DFT results

Q: What does PBEsol give for CoTaMo4 (Cmmm) (fixed TiTaMo4 cell)?
A: The density of states within about 0.2 eV of the Fermi level is 1.042 states/eV per atom, the spin polarisation near the Fermi level is 8.76 % and the largest spin moment on one atom is 1.472 μB.

Q: What does PBEsol give for Mo3Co4Sn2 (P-3m1)?
A: The density of states within about 0.2 eV of the Fermi level is 1.093 states/eV per atom, the spin polarisation near the Fermi level is -28.59 % and the largest spin moment on one atom is 1.327 μB.

Task: estimate the PBEsol result for V4CoNi4 (I4/mmm).
Answer: density of states within about 0.2 eV of the Fermi level 1.381 states/eV per atom

Task: estimate the PBEsol result for SrIrNi (Imma) (+0.8% axial strain in the [100] direction).
Answer: density of states within about 0.2 eV of the Fermi level 0.735 states/eV per atom, energy relative to the unstrained cell 0.675 meV/atom and uniaxial stress, positive in tension 1.201 GPa

Q: What does PBEsol+SOC give for CuGeO3 (copper germanate) (R3c)?
A: The density of states within about 0.2 eV of the Fermi level is 0.449 states/eV per atom, the largest spin moment on one atom is 0.606 μB and the largest orbital moment on one atom, in size is 0.080 μB.

Q: What does HSE06 give for Mg3HgAu2 (P4/mmm)?
A: The density of states within about 0.2 eV of the Fermi level is 0.241 states/eV per atom.

Q: What does PBEsol give for NiCo2CuSn2 (Immm)?
A: The density of states within about 0.2 eV of the Fermi level is 1.043 states/eV per atom, the spin polarisation near the Fermi level is -6.30 % and the largest spin moment on one atom is 0.211 μB.

Q: What does r2SCAN give for Y2Ni4AlSi3 (P-4m2) (+0.8% biaxial strain in the (001) plane) (remark: doubtful)?
A: The density of states within about 0.2 eV of the Fermi level is 0.496 states/eV per atom.

Q: What does MS1 give for BaCe4Y4 (I4/mmm)?
A: The density of states within about 0.2 eV of the Fermi level is 1.861 states/eV per atom.

Q: What does HSE06 give for WNi4 (I4/m)?
A: The density of states within about 0.2 eV of the Fermi level is 0.512 states/eV per atom, the shear modulus (Hill average) is 103.4 GPa, the Young's modulus (Hill average) is 273.5 GPa, the elastic constant C11 is 361.2 GPa, the elastic constant C12 is 186.8 GPa and the elastic constant C13 is 217.6 GPa.
When WNi4 (alloy, Fm-3m) is measured, the Young's modulus is 253 GPa (film, nanoindentation).

Task: estimate the r2SCAN result for Hg2PbSiAs4 (I-42m).
Answer: density of states within about 0.2 eV of the Fermi level 0.209 states/eV per atom

Task: estimate the TASK result for Pt4Al5In (Cm).
Answer: density of states within about 0.2 eV of the Fermi level 0.155 states/eV per atom

Task: estimate the WC result for AlWTiHf2N5 (Imm2) (+2% uniaxial strain along [010]).
Answer: density of states within about 0.2 eV of the Fermi level 0.371 states/eV per atom

Q: What does PBEsol give for AuAg (Pm-3m)?
A: The density of states within about 0.2 eV of the Fermi level is 0.269 states/eV per atom, the mean Fermi velocity is 13.70 10⁵ m/s and the energy relative to the P21/m structure is 42.43 meV/atom.

Task: estimate the vdW-DF-cx result for Fe2AuCo2NiGa2 (P-4m2).
Answer: density of states within about 0.2 eV of the Fermi level 0.771 states/eV per atom, spin polarisation near the Fermi level -46.23 % and largest spin moment on one atom 2.698 μB

Q: What does r2SCAN give for Pd5Au2Cu (I4/mmm) (+0.75% axial strain in the [100] direction)?
A: The density of states within about 0.2 eV of the Fermi level is 0.897 states/eV per atom, the energy relative to the unstrained cell is 0.410 meV/atom and the uniaxial stress, positive in tension is 1.025 GPa.

Q: What does LDA give for Hf2MoCd (P4/mmm)?
A: The density of states within about 0.2 eV of the Fermi level is 0.738 states/eV per atom and the mean Fermi velocity is 3.920 10⁵ m/s.

Q: What does PBEsol+SOC give for VRh (Pmma)?
A: The density of states within about 0.2 eV of the Fermi level is 1.401 states/eV per atom.

Task: estimate the PBEsol result for HfZr4Zn5 (P4/mmm) (+1.6% axial strain in the [100] direction).
Answer: density of states within about 0.2 eV of the Fermi level 0.281 states/eV per atom, energy relative to the unstrained cell 1.008 meV/atom and uniaxial stress, positive in tension 1.078 GPa

Q: What does LDA give for L12 PtNi3 (Pm-3m) (+1% biaxial strain in the (111) plane)?
A: The density of states within about 0.2 eV of the Fermi level is 1.668 states/eV per atom, the mean Fermi velocity is 2.514 10⁵ m/s, the spin polarisation near the Fermi level is -57.74 %, the largest spin moment on one atom is 0.647 μB, the energy relative to the unstrained cell is 3.061 meV/atom and the mean in-plane stress, positive in tension is 4.363 GPa.

Q: What does PBEsol give for RuGe (P6/mmm)?
A: The density of states within about 0.2 eV of the Fermi level is 1.295 states/eV per atom, the shear modulus (Hill average) is 34.82 GPa, the Young's modulus (Hill average) is 98.37 GPa, the elastic constant C11 is 232.7 GPa, the elastic constant C12 is 221.8 GPa and the elastic constant C13 is 116.6 GPa.

Task: estimate the PBEsol result for Sn2SiC (R3m) (remark: doubtful).
Answer: density of states within about 0.2 eV of the Fermi level 0.342 states/eV per atom

Q: What does PBEsol give for Cd3GeO (Pm-3m)?
A: The density of states within about 0.2 eV of the Fermi level is 0.357 states/eV per atom, the elastic constant C11 is 103.6 GPa, the elastic constant C12 is 65.97 GPa and the elastic constant C44 is -4.11 GPa.

Task: estimate the PBEsol result for CoPdSi4 (R-3m).
Answer: density of states within about 0.2 eV of the Fermi level 0.180 states/eV per atom

Q: What does HISS give for CsCl-type PdAl (ε = +1% along [111], all other strain components zero)?
A: The density of states within about 0.2 eV of the Fermi level is 0.245 states/eV per atom, the mean Fermi velocity is 13.41 10⁵ m/s, the energy relative to the unstrained cell is 1.185 meV/atom and the uniaxial stress, positive in tension is 2.441 GPa.

Task: estimate the r2SCAN+rVV10 result for Mo3Co2NiSi3 (P3m1).
Answer: density of states within about 0.2 eV of the Fermi level 0.533 states/eV per atom

Q: What does HSE06 give for MgCu2WN4 (I-42m) (+3% uniaxial strain along [100])?
A: The density of states within about 0.2 eV of the Fermi level is 0.427 states/eV per atom.

Q: What does LAK give for Zr3Cu (Pm-3m)?
A: The density of states within about 0.2 eV of the Fermi level is 1.266 states/eV per atom and the mean Fermi velocity is 2.557 10⁵ m/s.

Q: What does rSCAN give for CrSi (P21/c) (-3% uniaxial strain along [100])?
A: The density of states within about 0.2 eV of the Fermi level is 0.574 states/eV per atom.

Task: estimate the vdW-DF2 result for body-centered cubic phosphorus.
Answer: density of states within about 0.2 eV of the Fermi level 0.605 states/eV per atom and mean Fermi velocity 12.69 10⁵ m/s

Q: What does r2SCAN give for LaV2Si2C (P4/mmm) (fixed LaW2Si2C cell)?
A: The density of states within about 0.2 eV of the Fermi level is 0.675 states/eV per atom.

Task: estimate the PBEsol result for Ca2Pd2GaSn3 (Cm) (under an applied pressure of 0.5 GPa).
Answer: density of states within about 0.2 eV of the Fermi level 0.360 states/eV per atom